Measurements on InN (F-43m) find a highest zone-centre phonon of 457 cm⁻¹ (film, Raman scattering). GFN1-xTB (tight binding) predicts that w-indium(III) nitride (+0.5% biaxial strain in the (0001) plane) (remark: without LO-TO splitting) has a highest Γ-point phonon frequency of 429 1/cm.
In experiments on Pt (Fm-3m), a = 3.92 Å (fcc). LDA predicts that face-centered cubic platinum has a cell length a of 3.889 Å.